DFT results

| Crystal | Space group | Theory | Result | observed |
|---|---|---|---|---|
| Sr-Mg-Ag-In compound Sr2MgAg3In4 | P-4m2, tetragonal | r2SCAN | mean Bader charge (Sr) 1.40 e; mean Bader charge (Mg) 1.37 e; mean Bader charge (Ag) -0.80 e; mean Bader charge (In) -0.45 e | - |
| Zr2ON2 | P1 | r²SCAN shifted to the HSE06 gap | refractive index at long wavelengths 2.56; electronic permittivity 6.56; refractive index at 589 nm 2.69; birefringence at long wavelengths 0.036; birefringence at 589 nm 0.044; Abbe number 16 | - |
| Sc-Mg-Al compound Sc6Mg5Al | Cmmm, orthorhombic | r2SCAN | interband ε2 (0.5 eV) 25; interband ε2 (0.75 eV) 25; interband ε2 (1 eV) 20; interband ε2 (1.25 eV) 21; interband ε2 (1.5 eV) 25; interband ε2 (2 eV) 18 | - |
| cesium lithium neptunium selenide CsLiNpSe3 | Cmcm, orthorhombic | r²SCAN+rVV10 | mean Bader basin volume (Cs) 37.7 Å³; mean Bader basin volume (Li) 3.5 Å³; mean Bader basin volume (Np) 20.5 Å³; mean Bader basin volume (Se) 38.7 Å³ | - |
| C12H12N2S2 | P21 | r²SCAN+rVV10 | gap slope with pressure -114 meV/GPa; calculated gap slope with log volume 1.25 eV; hydrostatic bulk modulus 11.0 GPa | - |
| yttrium manganese cobalt boride YMnCo3B | P6/mmm, hexagonal | r2SCAN | electrons per atom (filled shells, B 2p) 2.8; band centre from the Fermi level (filled shells, B 2p) -4.07 eV | - |
| Mg4PdIn3 | P4/mmm | r2SCAN | states at the Fermi level per eV per atom of its element (Pd 4d) 0.15; states at the Fermi level per eV per atom of its element (In 5s) 0.11; states at the Fermi level per eV per atom of its element (In 5p) 0.45 | - |
| Ba2H7InO7 | C2/c, monoclinic | r2SCAN | electrons per atom (filled shells, Ba 5p) 5.9; band centre from the valence band top (filled shells, Ba 5p) -9.86 eV; electrons per atom (filled shells, In 5s) 0.6; band centre from the valence band top (filled shells, In 5s) -4.59 eV; electrons per atom (filled shells, In 5p) 0.8; band centre from the valence band top (filled shells, In 5p) -3.02 eV | - |
| strontium indium arsenide Sr3In2As4 | C2/m, monoclinic | r²SCAN+rVV10 shifted to the HSE06 gap | calculated onset above band gap 0.32 eV; onset of direct absorption at 10 per μm 2.32 eV; direct absorption at 589 nm 7.0 per μm; efficiency of an ideal solar cell 0.5 μm thick by direct absorption 17.3 % | - |
| sodium lithium bismuth bromide Na2LiBiBr6 | R3, rhombohedral | r²SCAN+rVV10 | field gradient Vzz (Li) 0.007 ×10²¹ V/m²; field gradient's asymmetry (Li) 0.00; quadrupole coupling size (Li) 0.0064 MHz; highest NQR line (Li) 0.0032 MHz; field gradient Vzz (Bi) 0.42 ×10²¹ V/m²; field gradient's asymmetry (Bi) 0.00 | - |
| Y6RhSn2 | P-62m | r2SCAN | plasma frequency 2.27 eV; rms Fermi velocity 2.76 ×10⁵ m/s; resistivity times mean free path 31.1 ×10⁻¹⁶ Ω m²; lowest plasma frequency 1.34 eV; highest plasma frequency 3.44 eV; resistivity times mean free path along best axis 14.9 ×10⁻¹⁶ Ω m² | - |
| Y-Zn-Al compound Y4ZnAl3 | Imm2, orthorhombic | r2SCAN | electrons per atom (filled shells, Y 4d) 2.0; band centre from the Fermi level (filled shells, Y 4d) -1.38 eV; electrons per atom (filled shells, Zn 3d) 9.9; band centre from the Fermi level (filled shells, Zn 3d) -7.07 eV; electrons per atom (filled shells, Al 3p) 2.6; band centre from the Fermi level (filled shells, Al 3p) -1.72 eV | - |
| Y-Mg-Zn-In compound YMgZnIn | F-43m, cubic | r2SCAN | plasma frequency 4.21 eV; rms Fermi velocity 7.78 ×10⁵ m/s; resistivity times mean free path 22.6 ×10⁻¹⁶ Ω m² | - |
| VFeRu | P-3m1 | r2SCAN | energy of formation -0.20 eV per atom | - |
| C15 Mo2Zr | Fd-3m, cubic | r2SCAN | volume 18.3 Å³ per atom | volume = 17.92 Å³/atom (diffraction) |
| Mg-Rh-Sn compound Mg3Rh3Sn | R-3m, rhombohedral | r2SCAN | colour CIELAB (L*) 83; colour CIELAB (a*) -4; colour CIELAB (b*) 4; colour CIELAB (C*) 6 | - |